DFT (r2SCAN) run on orthorhombic Y4SnCSb (space group Cmcm) finished: 11 component of the elastic stiffness tensor in Voigt notation = 138 GPa, 12 component of the elastic stiffness tensor in Voigt notation = 33.2 GPa, 13 component of the elastic stiffness tensor in Voigt notation = 43.0 GPa, 22 component of the elastic stiffness tensor in Voigt notation = 157 GPa, 23 component of the elastic stiffness tensor in Voigt notation = 33.3 GPa, 33 component of the elastic stiffness tensor in Voigt notation = 138 GPa
r2SCAN+U run on gillespite II (BaFeSi4O10) finished: 11 component of the elastic stiffness tensor in Voigt notation = 105 GPa, 12 component of the elastic stiffness tensor in Voigt notation = 22.7 GPa, 13 component of the elastic stiffness tensor in Voigt notation = 26.2 GPa, 22 component of the elastic stiffness tensor in Voigt notation = 161 GPa, 23 component of the elastic stiffness tensor in Voigt notation = 42.4 GPa, 33 component of the elastic stiffness tensor in Voigt notation = 82.0 GPa
r2SCAN+rVV10 run on monoclinic C6H4Cl2CuN2S (space group P21/m) finished: 46 component of the elastic stiffness tensor in Voigt notation = -3.3 GPa
DFT (r2SCAN) run on tetragonal ZrTiGe (space group I4/mmm) finished: 11 component of the elastic stiffness tensor in Voigt notation = 188 GPa, 12 component of the elastic stiffness tensor in Voigt notation = 125 GPa, 13 component of the elastic stiffness tensor in Voigt notation = 68.9 GPa, 33 component of the elastic stiffness tensor in Voigt notation = 291 GPa, 44 component of the elastic stiffness tensor in Voigt notation = 84.6 GPa, 66 component of the elastic stiffness tensor in Voigt notation = 132 GPa
r2SCAN+rVV10 run on rhombohedral Ba3V2Se8 (space group R-3m) finished: 11 component of the elastic stiffness tensor in Voigt notation = 55.8 GPa, 12 component of the elastic stiffness tensor in Voigt notation = 29.8 GPa, 13 component of the elastic stiffness tensor in Voigt notation = 24.2 GPa, 33 component of the elastic stiffness tensor in Voigt notation = 88.0 GPa, 44 component of the elastic stiffness tensor in Voigt notation = 13.4 GPa, 14 component of the elastic stiffness tensor in Voigt notation = 2.2 GPa
DFT (r2SCAN) run on tetragonal strontium hexafluoroarsenate (space group I-42d) finished: 11 component of the elastic stiffness tensor in Voigt notation = 12.0 GPa, 12 component of the elastic stiffness tensor in Voigt notation = 7.7 GPa, 13 component of the elastic stiffness tensor in Voigt notation = 2.9 GPa, 33 component of the elastic stiffness tensor in Voigt notation = 11.5 GPa, 44 component of the elastic stiffness tensor in Voigt notation = 1.5 GPa, 66 component of the elastic stiffness tensor in Voigt notation = 0.6 GPa
r2SCAN+rVV10 run on monoclinic Ta2MoSe6 (space group C2/m) finished: 44 component of the elastic stiffness tensor in Voigt notation = 33.3 GPa, 55 component of the elastic stiffness tensor in Voigt notation = 36.7 GPa, 66 component of the elastic stiffness tensor in Voigt notation = 23.8 GPa, 15 component of the elastic stiffness tensor in Voigt notation = 17.2 GPa, 25 component of the elastic stiffness tensor in Voigt notation = 2.6 GPa, 35 component of the elastic stiffness tensor in Voigt notation = 29.7 GPa
DFT (r2SCAN) run on orthorhombic Y2CoRuAl (space group Imm2) finished: 11 component of the elastic stiffness tensor in Voigt notation = 147 GPa, 12 component of the elastic stiffness tensor in Voigt notation = 75.1 GPa, 13 component of the elastic stiffness tensor in Voigt notation = 81.6 GPa, 22 component of the elastic stiffness tensor in Voigt notation = 125 GPa, 23 component of the elastic stiffness tensor in Voigt notation = 51.7 GPa, 33 component of the elastic stiffness tensor in Voigt notation = 170 GPa
DFT (r2SCAN) run on trigonal ScAlIrO6 (space group P-31c) finished: 11 component of the elastic stiffness tensor in Voigt notation = 355 GPa, 12 component of the elastic stiffness tensor in Voigt notation = 147 GPa, 13 component of the elastic stiffness tensor in Voigt notation = 127 GPa, 33 component of the elastic stiffness tensor in Voigt notation = 224 GPa, 44 component of the elastic stiffness tensor in Voigt notation = 99.3 GPa, 15 component of the elastic stiffness tensor in Voigt notation = 10.5 GPa
DFT (r2SCAN) run on cubic vanadium (space group Im-3m) finished: 11 component of the elastic stiffness tensor in Voigt notation = 280 GPa, 12 component of the elastic stiffness tensor in Voigt notation = 151 GPa, 44 component of the elastic stiffness tensor in Voigt notation = 16.9 GPa [experimental value: C11 231.32 GPa (cubic, single crystal, 100 K), C12 120 GPa (298 K, ultrasonic pulse superposition), C44 43.2 GPa (bcc, 298 K)]
DFT (r2SCAN) run on orthorhombic BaPt2B (space group Ima2) finished: 44 component of the elastic stiffness tensor in Voigt notation = 43.5 GPa, 55 component of the elastic stiffness tensor in Voigt notation = 23.5 GPa, 66 component of the elastic stiffness tensor in Voigt notation = 23.8 GPa
DFT (r2SCAN) run on orthorhombic Y2RuAuAl4 (space group Amm2) finished: 11 component of the elastic stiffness tensor in Voigt notation = 147 GPa, 12 component of the elastic stiffness tensor in Voigt notation = 88.6 GPa, 13 component of the elastic stiffness tensor in Voigt notation = 46.9 GPa, 22 component of the elastic stiffness tensor in Voigt notation = 175 GPa, 23 component of the elastic stiffness tensor in Voigt notation = 71.7 GPa, 33 component of the elastic stiffness tensor in Voigt notation = 135 GPa
DFT (r2SCAN) run on orthorhombic La2RuIrGe4 (space group Amm2) finished: 44 component of the elastic stiffness tensor in Voigt notation = 42.3 GPa, 55 component of the elastic stiffness tensor in Voigt notation = 46.1 GPa, 66 component of the elastic stiffness tensor in Voigt notation = 17.0 GPa
DFT (r2SCAN) run on tetragonal TaNb4Ga3 (space group I4/mcm) finished: 11 component of the elastic stiffness tensor in Voigt notation = 349 GPa, 12 component of the elastic stiffness tensor in Voigt notation = 101 GPa, 13 component of the elastic stiffness tensor in Voigt notation = 101 GPa, 33 component of the elastic stiffness tensor in Voigt notation = 307 GPa, 44 component of the elastic stiffness tensor in Voigt notation = 60.2 GPa, 66 component of the elastic stiffness tensor in Voigt notation = 117 GPa
DFT (r2SCAN) run on SrAuInGa2 (space group Imm2) finished: 44 component of the elastic stiffness tensor in Voigt notation = 32.6 GPa, 55 component of the elastic stiffness tensor in Voigt notation = 29.0 GPa, 66 component of the elastic stiffness tensor in Voigt notation = 30.1 GPa
DFT (r2SCAN) run on β-zirconium oxyphosphate finished: 44 component of the elastic stiffness tensor in Voigt notation = 57.2 GPa, 55 component of the elastic stiffness tensor in Voigt notation = 57.5 GPa, 66 component of the elastic stiffness tensor in Voigt notation = 41.4 GPa
DFT (r2SCAN) run on monoclinic Rh4Sn3Sb (space group Pm) finished: 11 component of the elastic stiffness tensor in Voigt notation = 245 GPa, 12 component of the elastic stiffness tensor in Voigt notation = 140 GPa, 13 component of the elastic stiffness tensor in Voigt notation = 114 GPa, 22 component of the elastic stiffness tensor in Voigt notation = 153 GPa, 23 component of the elastic stiffness tensor in Voigt notation = 111 GPa, 33 component of the elastic stiffness tensor in Voigt notation = 151 GPa
DFT (r2SCAN) run on orthorhombic SrCaCuO3 (space group Imm2) finished: 11 component of the elastic stiffness tensor in Voigt notation = 175 GPa, 12 component of the elastic stiffness tensor in Voigt notation = 48.3 GPa, 13 component of the elastic stiffness tensor in Voigt notation = 53.1 GPa, 22 component of the elastic stiffness tensor in Voigt notation = 239 GPa, 23 component of the elastic stiffness tensor in Voigt notation = 103 GPa, 33 component of the elastic stiffness tensor in Voigt notation = 244 GPa
DFT (r2SCAN) run on rhombohedral potassium hexahydroxostannate (space group R-3) finished: 11 component of the elastic stiffness tensor in Voigt notation = 57.6 GPa, 12 component of the elastic stiffness tensor in Voigt notation = 20.8 GPa, 13 component of the elastic stiffness tensor in Voigt notation = 34.1 GPa, 33 component of the elastic stiffness tensor in Voigt notation = 58.9 GPa, 44 component of the elastic stiffness tensor in Voigt notation = 26.2 GPa, 14 component of the elastic stiffness tensor in Voigt notation = 10.9 GPa
DFT (r2SCAN) run on ScF3 (space group P6/mmm) finished: 11 component of the elastic stiffness tensor in Voigt notation = 138 GPa, 12 component of the elastic stiffness tensor in Voigt notation = 46.0 GPa, 13 component of the elastic stiffness tensor in Voigt notation = 12.9 GPa, 33 component of the elastic stiffness tensor in Voigt notation = 237 GPa, 44 component of the elastic stiffness tensor in Voigt notation = 16.2 GPa
r2SCAN+rVV10 run on orthorhombic barium ditelluride (space group Pnma) finished: 44 component of the elastic stiffness tensor in Voigt notation = 22.5 GPa, 55 component of the elastic stiffness tensor in Voigt notation = 19.6 GPa, 66 component of the elastic stiffness tensor in Voigt notation = 37.1 GPa
DFT (r2SCAN) run on monoclinic KBiP2S6 (space group P21) finished: 44 component of the elastic stiffness tensor in Voigt notation = 14.6 GPa, 55 component of the elastic stiffness tensor in Voigt notation = 10.7 GPa, 66 component of the elastic stiffness tensor in Voigt notation = 10.1 GPa, 15 component of the elastic stiffness tensor in Voigt notation = 0.4 GPa, 25 component of the elastic stiffness tensor in Voigt notation = 0.4 GPa, 35 component of the elastic stiffness tensor in Voigt notation = 4.7 GPa
DFT (r2SCAN) run on ScMg2Ag (space group F-43m) finished: 11 component of the elastic stiffness tensor in Voigt notation = 79.9 GPa, 12 component of the elastic stiffness tensor in Voigt notation = 51.2 GPa, 44 component of the elastic stiffness tensor in Voigt notation = 56.8 GPa
DFT (r2SCAN) run on triclinic SrMgSn(PO4)2 (space group P-1) finished: 24 component of the elastic stiffness tensor in Voigt notation = 1.8 GPa, 25 component of the elastic stiffness tensor in Voigt notation = -4.1 GPa, 26 component of the elastic stiffness tensor in Voigt notation = 5.6 GPa, 34 component of the elastic stiffness tensor in Voigt notation = -4.7 GPa, 35 component of the elastic stiffness tensor in Voigt notation = -15.8 GPa, 36 component of the elastic stiffness tensor in Voigt notation = 11.6 GPa